C6Cl4O6Ru2 (C2/m) (2 GPa) was studied in LDA, where its conduction-band effective mass equals 2.14 m_0.
alpha-Hg (R-3m) was studied in HSE03, where its calculated E_gap equals 0.00 eV. In the lab, Hg (R-3m) shows a band gap of 0 eV (solid, a metal, no gap).
Within r2SCAN, Zr4HfCrN6 (C2/m) is found to have a B_0 of 166 GPa.
Within WC, PtPd3Te2Se6 (P1) is found to have a density of states N(E) averaged over approximately E_F ± 0.4 eV of 0.412 states/eV per atom.
Au8Ba2Bi3As (Pm) was studied in PBEsol, where its mass density equals 12.65 g cm⁻³, its mean distance to the closest neighbouring atom equals 2.859 Å, its length of lattice vector a equals 8.361 Å, its b lattice parameter equals 4.799 Å, its c-axis lattice parameter equals 9.182 Å and its ∠(a, c) of the conventional cell equals 114.5 °.
Ga6P2BiSb3 (P3m1) was studied in SevenNet-0 (machine-learned potential), where its E_form equals -0.15 eV atom⁻¹.
Within PBEsol+D3(BJ), Cs3RbK2Sb2 (P3m1) (remark: doubtful: it includes the strain energy of another functional's geometry) is found to have an E_form of -0.43 eV atom⁻¹.
Within r2SCAN, Sr2GeO4 (Fddd) (-0.8% [100] uniaxial strain) is found to have an E(ε) − E(0) of 0.463 meV per atom and a tension-positive uniaxial stress of -0.991 GPa.
FePt2Pd (Pmmm) (lattice fixed to that of FePt2Ni) was studied in PBEsol, where its net magnetic moment μ equals 0.86 μB/atom.
Ni3Cu3Ga2 (Pmmm) was studied in r2SCAN, where its average volume per atom equals 11.5 Å^3/atom.
zinc-blende CaAs was studied in MS-PBEl, where its E_form equals -0.24 eV atom⁻¹.
PdCoPt4 (Pmmm) was studied in WC, where its calculated E_gap equals 0.00 eV.
fluorite-type AuIn2 (+0.75% [111] uniaxial strain) was studied in r²SCAN+SOC, where its density of states N(E) averaged over approximately E_F ± 0.2 eV equals 0.327 states/eV per atom, its average band velocity magnitude at E_F equals 11.52 10⁵ m/s, its E(ε) − E(0) equals 0.043 meV per atom and its tension-positive uniaxial stress equals 0.308 GPa.
Within r²SCAN+D3(BJ), C4H16Cl6N2Pt (Immm) (ε = -2.4% along [100], all other strain components zero) is found to have a mean distance to the closest neighbouring atom of 1.374 Å, a distance from platinum to the closest atom in its first coordination shell of 2.331 Å and a longest center-to-vertex distance in the Pt coordination polyhedron of 2.341 Å.
Within rev-vdW-DF2, PdCrS4 (P2/m) is found to have an average volume per atom of 17.2 Å^3/atom.
MgGa2SiAs4 (Aem2) was studied in PBEsol, where its E_form equals -0.26 eV atom⁻¹.
Within revTPSS, ZrSiC2 (P3m1) (+1.5% (0001) biaxial strain) is found to have a calculated E_gap of 0.50 eV.
Within r2SCAN, ordered Cs0.5Rb0.5F2 (P4/mmm) is found to have an average volume per atom of 20.0 Å^3/atom.
Within PBEsol, CsAg2CdF5 (Immm) is found to have a median optical transition energy of 9.359 eV.
Within r²SCAN+rVV10, FeB (P-6m2) (-0.75% [1-100] uniaxial strain) is found to have a density of states N(E) averaged over approximately E_F ± 0.2 eV of 0.398 states/eV per atom, an average band velocity magnitude at E_F of 3.974 10⁵ m/s, an E(ε) − E(0) of 0.580 meV per atom and a tension-positive uniaxial stress of -3.102 GPa.
Within rev-vdW-DF2, Hf3S5Se (Cm) (applied [010]–[100] shear of +1.5%) is found to have a calculated E_gap of 0.77 eV. Experiment gives unstrained Hf3S5Se (alloy, P-3m1) a band gap of 1.73 eV (300 K, optical absorption edge).
Within r2SCAN, Cu3NO3Se (R3c) is found to have a single-crystal elastic constant C11 of 63.22 GPa, a single-crystal elastic constant C12 of 29.04 GPa, a single-crystal elastic constant C13 of 29.28 GPa, a single-crystal elastic constant C33 of 45.44 GPa and a single-crystal elastic constant C44 of 5.54 GPa.
AuAg4CuSn4 (Pm) (-2% biaxial strain in the (001) plane) was studied in MACE-MPA-0 (machine-learned potential), where its average volume per atom equals 21.8 Å^3/atom.
Within r2SCAN, Hf3NiP (Cmcm) is found to have an average volume per atom of 18.5 Å^3/atom.